Computed values

At the DFT-HSE06 level, Sn2PbTeO4Br2 [Amm2] shows a volume per atom of 20.0 Å^3/atom.

According to DFT-HSE06, Zr2CoNiGe2 [Pmc21, orthorhombic] has a volume per atom of 15.3 Å^3/atom.

At the DFT-r2SCAN level, Ba2LaAu [P4mm, tetragonal] shows a volume per atom of 42.8 Å^3/atom.

At the DFT-PBEsol level, ScPd2Cu [I4/mmm, tetragonal] shows a volume per atom of 14.8 Å^3/atom.

At the PET-OMat-S+D3(BJ) (machine-learned potential) level, AuAlS2 [Ibam] shows a volume per atom of 20.8 Å^3/atom.

According to SevenNet-l3i5 (machine-learned potential), W4Re3MoSn4 [Amm2, orthorhombic] has a volume per atom of 19.2 Å^3/atom.

According to PBEsol+D3, SnGeTe3S [P1, triclinic] has a volume per atom of 30.5 Å^3/atom.

According to MACE-MPA-0 (machine-learned potential), Ca3MgO4 [Cmmm, orthorhombic] has a volume per atom of 13.1 Å^3/atom.

According to DFT-r2SCAN, Pb4CdTe2S3 [Immm, orthorhombic] has a volume per atom of 28.9 Å^3/atom.

According to PET-OMat-S (machine-learned potential), BaSrMg2Ag2 [Fmm2, orthorhombic] has a volume per atom of 30.4 Å^3/atom.

At the PET-OMat-S (machine-learned potential) level, IrPt [R-3m] shows a volume per atom of 15.1 Å^3/atom.

At the DFT-PBEsol level, AgGaClBr3 [P1, triclinic] shows a volume per atom of 31.2 Å^3/atom.

At the DFT-PBEsol level, RuPd3Si2Ge2 [Pm] shows a volume per atom of 14.8 Å^3/atom.

At the PET-MAD-S 1.6+D3(BJ) (machine-learned potential) level, K2SBr3Cl3 [Fmm2] shows a volume per atom of 27.2 Å^3/atom.

According to DFT-HSE06, HfU3N4 [Pm-3m, cubic] (remark: doubtful) has a volume per atom of 13.6 Å^3/atom.

At the DFT-r2SCAN level, Hf2Pt2GaBi [I-42d, tetragonal] shows a volume per atom of 21.0 Å^3/atom.

According to DFT-r2SCAN, NiOsAl4B4 [P4/m] has a volume per atom of 10.1 Å^3/atom.

At the DFT-PBEsol level, K2MgSnS4 [I-42m, tetragonal] shows a volume per atom of 24.3 Å^3/atom.

At the DFT-HSE06 level, LiCu3Cl4 [I-42m, tetragonal] shows a volume per atom of 20.3 Å^3/atom.

According to DFT-HSE06, CsRb3KNaAs2 [P3m1] has a volume per atom of 39.8 Å^3/atom.

According to PET-MAD-S 1.6 (machine-learned potential), Cd6S5Te [C2] has a volume per atom of 26.8 Å^3/atom.

According to PET-MAD-S 1.6 (machine-learned potential), Mg5SSe4 [I-4, tetragonal] has a volume per atom of 25.6 Å^3/atom.

According to SevenNet-l3i5 (machine-learned potential), LaPbSbO6 [P312] has a volume per atom of 15.3 Å^3/atom.

According to DFT-PBEsol, BaAgSeF [P4/nmm, tetragonal] has a volume per atom of 21.5 Å^3/atom.

According to GFN1-xTB (tight binding), B10N8AsP [C222, orthorhombic] has a volume per atom of 7.1 Å^3/atom.

At the DFT-PBEsol level, Ta3NbMn2In2 [I4/mmm, tetragonal] shows a volume per atom of 16.6 Å^3/atom.

According to DFT-r2SCAN, Cu2HgSiTeS3 [Cm] has a volume per atom of 21.3 Å^3/atom.

According to DFT-PBEsol, Ba3Mg4Au4 [Immm] has a volume per atom of 26.3 Å^3/atom.

According to DFT-PBEsol, Hf8Mo3WPb4 [I4/mmm, tetragonal] has a volume per atom of 20.0 Å^3/atom.

As measured, Co2P2O7 (C2/m) has a volume of 11.36 Å³/atom (298 K, diffraction). At the DFT-HSE06 level, cobalt(II) pyrophosphate [C2/m, monoclinic] shows a volume per atom of 10.9 Å^3/atom.

According to PET-MAD-S 1.6 (machine-learned potential), BaSnF6 [Fm-3m] has a volume per atom of 24.0 Å^3/atom.

According to vdW-DF3-opt2, Ba2NiH4 [I4/mmm] has a volume per atom of 16.7 Å^3/atom.